Simulation summary

| Crystal | Symmetry | System | Method | Remark | Result | experiment |
|---|---|---|---|---|---|---|
| GeO₆SnZn₂ | C2/m | +1% strain applied along the [001] axis | rigid-ion Morse (force field) | - | strain energy 0.877 meV/atom; longitudinal stress in uniaxial tension (+) or compression (−) 2.403 GPa | - |
| InNbO₄ | I4̄m2 | P = 15 GPa | PET-OMAD-S (machine-learned potential) | - | atomic volume 12.8 A^3/atom | InNbO4 (P2/c) at ambient pressure: volume 11.96 Å³/atom (diffraction) |
| double perovskite BiCs₂F₆Na | - | in the Cs₂NaYF₆ lattice | PBE | doubtful | harmonic average of the effective mass of holes over crystal directions 5.540 m_e | - |
| SrAl2ZrO6 | R32 | - | revTPSS | - | effective mass of electrons 1.61 m_e | - |
| ordered SrTe₀.₇₅Se₀.₂₅ | Pm3̄m | - | HSE06 | - | theoretical minimum direct energy gap 2.645 eV | - |
| S₂Se₂TaW | P6̄m2 | -0.8% strain applied along the [112̄0] axis | PBE | - | theoretical Eg 0.00 eV | - |
| Lu2TaNbO8 | P2 | - | PBEsol | - | atomic volume 11.7 A^3/atom | - |
| C₄Ta₃Zr | C2/m | -0.5% biaxial strain parallel to (001) | PBEsol | - | electronic DOS in a window of about ±0.4 eV centered on the Fermi energy 0.286 states/eV per atom; strain energy 1.322 meV/atom; average in-plane stress (tensile positive) -3.641 GPa | - |
| ordered Zr₀.₅Ti₀.₅O₂ | P4̄m2 | P = 5 GPa | rigid-ion Morse (force field) | - | atomic volume 10.8 A^3/atom | - |
| KLaO₆Ti₂ | P4/mmm | - | PBEsol | - | heat of formation -3.14 eV per atom | - |
| Cs₂Se | P6₃/mmc | P = 0.5 GPa | GLLB-SC | - | effective mass of electrons 0.30 m_e | - |
| BrCrS | Pmmn | +1.6% strain along the [001] axis, no transverse cell relaxation | LDA (VWN) | - | largest local magnetic moment (spin contribution) 2.779 μ_B | unstrained BrCrS (orthorhombic FeOCl-type, Pmmn): ordered moment 3.09 μB (for Cr, 1.8 K, neutron powder diffraction) |
| LaY | P6̄m2 | P = 8 GPa | LDA | - | electronic DOS in a window of about ±0.2 eV centered on the Fermi energy 1.292 states/eV per atom | - |
| Zr6GaAl5 | C2/m | - | PBEsol | - | atomic volume 18.7 A^3/atom | - |
| O₆PbSrTi₂ | P4/mmm | +1.2% biaxial strain parallel to (001) | HSE06 | - | theoretical Eg 3.25 eV | Pb0.5Sr0.5TiO3 (alloy): optical gap 3.55 eV (film) |
| CO₂Sn₂ | - | ultrathin sheet, isotropic in-plane strain of +6% | PBEsol | - | nearest-neighbor distance averaged over all atoms 2.057 Å; thickness between the outermost atoms 4.073 Å; distance from tin to the closest atom in its first coordination shell 2.029 Å; distance from Sn to its farthest first-shell neighbor 2.167 Å | - |
| AuCl₂Na | P4/mmm | - | PBE | doubtful | electronic DOS in a window of about ±0.2 eV centered on the Fermi energy 0.144 states/eV per atom | - |
| Te4Se5 | P1 | +0.75% biaxial strain in the (100) plane | PBEsol | - | strain energy 0.540 meV/atom; average in-plane stress (tensile positive) 0.450 GPa | - |
| NbO₆PbSr₂ | P4/mmm | - | TPSS | doubtful: it includes the strain energy of another functional's geometry | heat of formation -2.34 eV per atom | - |
| PZnZr | P6̄2m | - | PW91 | - | electronic DOS in a window of about ±0.2 eV centered on the Fermi energy 0.573 states/eV per atom | - |
| AgAu₂Cl₈Li | P1̄ | - | PBE+D3(BJ) | - | heat of formation -0.67 eV per atom | - |
| ScTe₁₀V | - | ultrathin sheet, isotropic in-plane strain of +0.8% | PBE | - | magnetic moment per atom 0.06 μB per atom | - |
| SSeZr | R3m | - | PBE | doubtful | electronic DOS in a window of about ±0.2 eV centered on the Fermi energy 0.157 states/eV per atom | - |
| Ni₃PdSi₂Sn₂ | Pm | - | PET-OMat-S (machine-learned potential) | - | wavenumber of the lowest-lying optical phonon at the Brillouin zone centre (negative if imaginary) 74.32 cm^-1 | - |
| w-BN | P63mc | +2% biaxial strain in the (0001) plane | PBE | without LO-TO splitting | top zone-centre optical mode 1090 cm^-1 | unstrained BN (hexagonal, AA' stacking, P63/mmc): highest zone-centre phonon 1366 cm⁻¹ (Raman spectroscopy) |
| Fe3Co3S8 | R-3m | - | PBE | - | magnetic moment per atom 0.24 μB per atom | - |
| C₃Ge₂PbSi₄ | R3m | P = 4 GPa | r2SCAN+rVV10 | - | volume change -3.846 % | - |
| F₁₁VZr₂ | Ibam | - | PBE+U | - | magnetic moment per atom 0.14 μB per atom | - |
| ordered W₀.₅Mo₀.₅O₃ | P4mm | - | HSE06@PBE | - | theoretical Eg 1.81 eV | - |
| α-MoSi2 | I4/mmm | +0.75% biaxial strain in the (110) plane | PBE | - | out-of-plane strain ε⊥ for the (110) orientation -0.257 % | - |
| InGaAlP3 | P3m1 | - | PET-MAD-S 1.6+D3(BJ) (machine-learned potential) | without LO-TO splitting | top zone-centre optical mode 441 cm^-1 | - |
| AuTe₂Tl | I4̄m2 | -2.25% biaxial strain parallel to (001) | revPBE | doubtful: the average over energy may be far from the value at the Fermi level itself, and can even change the other way | electronic DOS in a window of about ±0.2 eV centered on the Fermi energy 0.479 states/eV per atom | - |